First-principles data

[DSH] SnIn2CaO6 (R-3, rhombohedral): calculated band gap = 5.18 eV
[hybrid DFT (HSE06)] Ba6Bi3O2 (I4/mmm): calculated band gap = 0.00 eV
[WC] Cu3LaO4 (Pm-3n, cubic), under an applied pressure of 4 GPa: calculated band gap = 0.00 eV
[HSEsol] chalcopyrite CdSnP2 (I-42d): calculated band gap = 1.09 eV [experiment: band gap = 1.17 eV (chalcopyrite)]
[OFR2] TiSn3S4Te4 (C2), +0.75% biaxial strain in the (100) plane: calculated band gap = 0.00 eV
[hybrid DFT (HSE06)] Na4TeO5 (I4, tetragonal), constrained to the Ag4TeO5 lattice: calculated band gap = 3.35 eV
[DFT (r2SCAN)] In2PSb (P-4m2): calculated band gap = 0.00 eV
[hybrid DFT (HSE06)] MnHg3Se4 (P-43m), +1% biaxial strain in the (111) plane (remark: doubtful): calculated band gap = 0.21 eV
[vdW-DF2] PbFe2Si (P4/mmm, tetragonal): calculated band gap = 0.00 eV
[hybrid DFT (HSE06)] Be6CdHgTe8 (F-43m): calculated band gap = 1.90 eV
[hybrid DFT (HSE06)] AgCu2GaTe4 (Amm2): calculated band gap = 0.00 eV
[sX-LDA] Pt3VSe6Te2 (P3m1, trigonal): calculated band gap = 0.00 eV
[DFT (r2SCAN)] Ba2TlNbO6 (I4/m): calculated band gap = 2.55 eV
[hybrid DFT (HSE06)] ZnPt5Fe2 (I4/mmm, tetragonal), constrained to the Fe2Ni5Zn lattice: calculated band gap = 0.00 eV
[DD-r²SCANH] MoLi3O3H3 (R3, rhombohedral): calculated band gap = 5.27 eV
[HSE06+D3] CO2 (Pnma): calculated band gap = 8.37 eV
[DFT (r2SCAN)] SnGa4S7 (Pc), +2% biaxial strain in the (001) plane, other dimensions held: calculated band gap = 2.47 eV [experiment: unstrained SnGa4S7 (Pc): band gap = 3.1 eV]
[HSE06+D3] CB4Cl6O (R3m, rhombohedral): calculated band gap = 5.41 eV
[DD-PBE0] LaFBr2 (P6_3/mmc, hexagonal), constrained to the LaFI2 lattice: calculated band gap = 6.65 eV
[SG4] AuSi2 (Pbca, orthorhombic): calculated band gap = 0.00 eV
[hybrid DFT (HSE06)] stillwellite-type PbBPO5: calculated band gap = 6.10 eV
[DFT-LDA] Sn4AuNi2 (R-3m, rhombohedral): calculated band gap = 0.00 eV
[M08-SO] InGaPAs (Pmm2), -0.8% biaxial strain in the (001) plane: calculated band gap = 2.75 eV
[DD-r²SCANH] kyanite (Al2SiO5) (P-1), -1% biaxial strain in the (001) plane (remark: doubtful: a label or description may not fit the structure that was computed): calculated band gap = 9.87 eV [experiment: unstrained Al2SiO5 (kyanite, P-1): band gap = 9.4 eV (300 K, normal-incidence specular reflectance)]
[HSE06+D3(BJ)] C18H12Br4 (P-1), at 4 GPa: calculated band gap = 1.80 eV
[DFT-LDA] C2As2F12N2Te4 (P21/c), at 2 GPa: calculated band gap = 1.52 eV
[hybrid DFT (HSE06)] AuRhO2 (R-3m), +5.4% shear strain between [1-100] and [0001]: calculated band gap = 1.69 eV
[HSE06+D3] Al2SeSCl2 (Pm, monoclinic), ε_[010] = -1.2%, uniaxial: calculated band gap = 4.71 eV
[DFT-LDA] Pb2SiC (R3m, rhombohedral), under an applied pressure of 1.5 GPa: calculated band gap = 0.00 eV
[DFT (r2SCAN)] Li2MgNi3H9 (P-3m1), -1.5% biaxial strain in the (0001) plane: calculated band gap = 0.00 eV
[CAM-B3LYP] Ga2TeSe4 (I4/m, tetragonal): calculated band gap = 4.84 eV
[optB88-vdW] AgHSe (Cc): calculated band gap = 0.77 eV